DFT results

Ba₂Ag₂SO₃ in Fmmm by r2SCAN meta-GGA → atomic volume 19 Å^3/atom
ZnO in P4₂/mnm, uniaxial strain ∥ [001]: +2.4% by PET-OMAD-S (machine-learned potential) → atomic volume 12 Å^3/atom [measured: unstrained ZnO (P63mc): volume 11.90 Å³/atom (298 K, diffraction)]